Computed values

We ran hybrid DFT (HSE06) on CsHF2 [P63/mmc] and found that its formation enthalpy is -2.34 eV per atom. In the lab, CsHF2 (I4/mcm) shows a formation enthalpy of -923.9 kJ/mol (298.15 K, evaluated thermochemical table).
We ran DFT (PBEsol) on Ru5CoAl6 [Cmmm] and found that its formation enthalpy is -0.62 eV per atom.
When C4H10N2Se4 [P21/c] is calculated with HSE06+D3(BJ), the formation enthalpy is -0.03 eV per atom.
When RuPdP [F-43m] is calculated with hybrid DFT (HSE06), the formation enthalpy is -0.63 eV per atom.
We ran hybrid DFT (HSE06) on TiAgAl [P63/mmc] and found that its formation enthalpy is -0.14 eV per atom.
When Ba2CoPtN [P4/mmm] is calculated with RPA@r2SCAN (remark: not the ground state; doubtful), the formation enthalpy is -0.52 eV per atom.
When In4Al3N2As5 [R3m] is calculated with DFT (PBEsol), the formation enthalpy is -0.12 eV per atom.
We ran DFT (r2SCAN) on TaCo2Al5 [I4/mmm] and found that its formation enthalpy is -0.44 eV per atom.
We ran DFT (r2SCAN) on V2Mn3CoSn2 [R3m] and found that its formation enthalpy is 0.10 eV per atom.
When LiCuBi2O2S2 [P-4m2] is calculated with r2SCAN+D3(BJ), the formation enthalpy is -1.09 eV per atom.
When Fe4Ir2GaSi [P-4m2] is calculated with vdW-DF-cx (remark: doubtful: it includes the strain energy of another functional's geometry), the formation enthalpy is -0.27 eV per atom.
We ran DFT (r2SCAN) on BAl3N2P2 [P3m1] and found that its formation enthalpy is -0.42 eV per atom.